First-principles data

vdW-DF3-opt1 predicts that orthorhombic Sr2HfO4 [Pbam] (+3% biaxial strain in (001), no Poisson relaxation) has a calculated bandgap of 3.39 eV. PBEsol gives Na2Ca2PAs [P4mm] (remark: without LO-TO splitting) a highest phonon wavenumber at q = 0 (without LO–TO splitting) of 256 cm⁻¹. LDA gives orthorhombic PbHgSTe [Pmm2] a calculated Eg (direct) of 0.797 eV. mBEEF gives L12 Mn3Pt [Pm-3m] (+1.2% uniaxial strain along [110]) a density of states within about 0.2 eV of the Fermi energy of 0.770 states/eV per atom, a mean magnitude of the group velocity on the Fermi surface of 2.979 10⁵ m/s, a spin polarization near EF of -71.17 %, a maximum local spin moment of 4.037 Bohr magnetons, a total energy per atom referenced to zero strain of 0.815 meV/atom and an axial stress under uniaxial loading (tensile positive) of 1.876 GPa. In experiments on unstrained Mn3Pt (Pm-3m), the ordered moment is 3 μB (for Mn, 77 K, neutron powder diffraction). PET-MAD-S 1.6 (machine-learned potential) predicts that monoclinic Hf4Si3Ge [Pm] has a formation energy from the elements of -0.81 eV atom⁻¹. r2SCAN gives CdCN2 [R-3m] (+1% biaxial strain in the (0001) plane) an out-of-plane strain normal to (0001) of -0.598 %. rev-vdW-DF2 predicts that monoclinic PdSnSeS2 [C2/m] has a lowest zone-centre optic mode frequency (negative when imaginary) of 28.96 cm⁻¹. PET-OMAD-S (machine-learned potential) predicts that MgHg3Se4 [P-43m] has a formation energy from the elements of -0.44 eV atom⁻¹. LDA gives tetragonal AlSb2O4Br [P4/mmm] a volume of 13.8 Å³/atom. PET-OMat-S+D3(BJ) (machine-learned potential) gives zinc blende ZnSe [F-43m] (ε_[110] = +1.5%, uniaxial) a total energy per atom referenced to zero strain of 1.160 meV/atom and an axial stress under uniaxial loading (tensile positive) of 1.097 GPa. HSE06 gives trigonal CaAg2Se2 [P-3m1] a calculated bandgap of 1.47 eV. HSE06 predicts that orthorhombic KLi2F3 [Immm] has a distance from K to its farthest first-shell neighbor of 3.473 angstrom. r2SCAN gives hexagonal LiCaP [P-62m] a formation energy from the elements of -1.19 eV atom⁻¹. HSE06 gives tetragonal BaAg2O2 [I41/amd] a lowest zone-centre optic mode frequency (negative when imaginary) of -31.27 cm⁻¹. PBEsol predicts that Zr6AuGa [Pm-3] has a room-temperature resistivity of 45.1 micro-ohm cm. r2SCAN+D3(BJ) gives tetragonal MgZn4O5 [I4/mmm] a calculated Eg (direct) of 3.182 eV. In experiments on Zn0.8Mg0.2O (alloy, Fm-3m), the smallest direct gap is 4.73 eV (film, abstract says band gap). HISS gives rhombohedral ZnCrF6 [R-3] (ε_[0001] = +2.4%, uniaxial) a maximum local spin moment of 1.732 Bohr magnetons, a total energy per atom referenced to zero strain of 1.520 meV/atom and an axial stress under uniaxial loading (tensile positive) of 1.645 GPa. PBEsol predicts that monoclinic ScAlN2 [C2/m] (uniaxial strain ∥ [100]: +2%, transverse dimensions constant) has a total energy per atom referenced to zero strain of 5.774 meV/atom and an axial stress under uniaxial loading (tensile positive) of 9.604 GPa. PBEsol+DMFT gives trigonal SnTi3CGe3 [P3m1] a calculated bandgap of 0.00 eV. HSE06 gives monoclinic La3Fe6Si2Ge [C2/m] a density of states within about 0.4 eV of the Fermi energy of 0.531 states/eV per atom, a spin polarization near EF of -43.80 % and a maximum local spin moment of 2.822 Bohr magnetons. r2SCAN predicts that cubic perovskite BaZrS3 (remark: without LO-TO splitting) has a highest phonon wavenumber at q = 0 (without LO–TO splitting) of 326 cm⁻¹. N12 gives hexagonal TaAu5 [P-62m] a formation energy from the elements of 0.01 eV atom⁻¹. PBEsol predicts that cubic Cs2LiAlCl6 [Fm-3m] ((111) plane strained biaxially by +0.75%) has a lowest zone-centre optic mode frequency (negative when imaginary) of 56.94 cm⁻¹. GW (G0W0 from r2SCAN) gives Sr3Al2S6 [I4/mmm] a calculated Eg (direct) of 2.360 eV. LDA predicts that tetragonal Li2MgZnAs2 [P-4m2] has a lowest zone-centre optic mode frequency (negative when imaginary) of 102.8 cm⁻¹. LDA predicts that Ge2MnSe4 [R-3m] (at 1 GPa) has a magnetization M of 0.46 Bohr magnetons per atom. r2SCAN predicts that In3S [R-3m] has a ρ0 × λ (∥ c) of 15.00 10⁻¹⁶ Ω m². B3PW91 gives orthorhombic In2PAs [Pmc21] a calculated bandgap of 1.18 eV. HSE06 predicts that hexagonal Nb3AlC2 [P63/mmc] has a density of states within about 0.4 eV of the Fermi energy of 0.194 states/eV per atom. PBEsol gives trigonal GaB2NP2 [P3m1] a lowest zone-centre optic mode frequency (negative when imaginary) of 141.5 cm⁻¹. r2SCAN predicts that monoclinic Pb2SnCdSe4 [Pm] (remark: without LO-TO splitting) has a highest phonon wavenumber at q = 0 (without LO–TO splitting) of 193 cm⁻¹. HSE06 gives hexagonal Mg3BN3 ((11-20) plane strained biaxially by -0.5%) a calculated bandgap of 2.54 eV.